First-principles data

Compound & Space group & measured & Method & Result \\
\hline
Sc₃ZrSi₄ & Pmm2 & - & r²SCAN & formation energy per atom -0.89 eV/atom \\
MgCrN₂ & P6₃/mmc & - & r²SCAN & highest magnetic moment on any atom 0.94 μ_B; magnetization 0.00 T; energy of the lowest non-ferromagnetic order relative to the ferromagnetic state -33 meV per magnetic atom \\
LiBiO₂ & P4̄2m & - & r²SCAN & volumetric mass density 7.09 g/cm3; decomposition energy (negative if stable) 34 meV atom⁻¹; cohesive energy Ec 3.95 eV/atom \\
Pd₃F₁₀ & C2/m & - & r²SCAN & highest magnetic moment on any atom 0.63 μ_B; magnetization 0.13 T; magnitude of the spin polarization at the Fermi level 95 %; energy of the lowest non-ferromagnetic order relative to the ferromagnetic state 8 meV per magnetic atom \\
PbMnF6 & R-3 & - & r²SCAN+U & V/N 15.4 Å3/atom \\
TlMnFeS₃ & Ama2 & - & r²SCAN & formation energy per atom -0.67 eV/atom \\
FeF₂ & P3̄m1 & FeF2 (P42/mnm): cohesive energy = 4.29 eV per atom (heats of formation); FeF2 (rutile, P42/mnm): density = 4.28 g/cm³ & r²SCAN+rVV10 & volumetric mass density 4.37 g/cm3; decomposition energy (negative if stable) 121 meV atom⁻¹; cohesive energy Ec 4.50 eV/atom \\
MgMnTi2O6 & R3 & - & r²SCAN+U & highest magnetic moment on any atom 4.14 μ_B; magnetization 0.00 T; energy of the lowest non-ferromagnetic order relative to the ferromagnetic state -2 meV per magnetic atom \\
TlTaS₃ & Pnma & - & r²SCAN & formation energy per atom -0.96 eV/atom \\
VSBr₃ & P2/c & - & r²SCAN+U+rVV10 & net spin moment 0.00 μ_B/atom \\
CrV₅O₆ & P1̄ & - & r²SCAN+U & highest magnetic moment on any atom 2.96 μ_B; magnetization 0.00 T; energy of the lowest non-ferromagnetic order relative to the ferromagnetic state -310 meV per magnetic atom \\
CaLu2HfO6 & Pc & - & r²SCAN & volumetric mass density 8.56 g/cm3; decomposition energy (negative if stable) 46 meV atom⁻¹; cohesive energy Ec 7.13 eV/atom \\
Rb₂KVCl₅ & P4/mmm & - & PBEsol & net spin moment 0.00 μ_B/atom \\
CsVBr₃ & P6₃/mmc & - & HSE06 & computed bandgap energy 4.12 eV \\
YNi₂P₂ & I4/mmm & - & r²SCAN & reaction exothermicity with solid magnesium 1.00 eV/atom \\
TiBeC & P63/mmc & - & r²SCAN & V/N 8.6 Å3/atom \\
Th2Ni3Si2 & Cmcm & - & r²SCAN & V/N 17.9 Å3/atom \\
TiCoH₄ & I4₁/amd & - & r²SCAN & net spin moment 0.00 μ_B/atom \\
hexagonal La(OH)₃ & - & formation enthalpy = -1410 kJ/mol (298.15 K) & r²SCAN+rVV10 & formation energy per atom -2.12 eV/atom \\
orthorhombic perovskite CaCrO₃ & - & - & r²SCAN+U & net spin moment 0.00 μ_B/atom \\
Mo2CF2 & R-3m & - & r²SCAN+rVV10 & net spin moment 0.00 μ_B/atom \\
KPtTlH6 & F-43m & - & r²SCAN with spin-orbit coupling & r²SCAN spin-splitting energy ΔE at the VBM 234 meV; CB-edge spin splitting Δc from r2SCAN 8 meV; Rashba coupling strength αR at the bottom of the conduction band in r2SCAN 0.24 eV Å; fraction of the CBM spin texture along a single axis (r2SCAN) 50 %; overall weight of one spin axis in the CB-edge spin texture with the r2SCAN meta-GGA 33 % \\
Cs₂Ra₂V₃F₁₂ & R3̄ & - & r²SCAN+rVV10 & formation energy per atom -3.39 eV/atom \\
orthorhombic LaFeO₃ & Pnma & bulk modulus = 172 GPa (high-pressure diffraction) & r²SCAN & bulk modulus 175 GPa \\